First-principles data

Crystal	Symmetry	Theory	Volume [Å³ per atom]	experiment
1T-Nb₂CS₂	-	r2SCAN+rVV10	16.1	volume = 15.82 Å³/atom (diffraction)
Ca₂Pt₂Sn₃	#63	r2SCAN+rVV10	23.1	-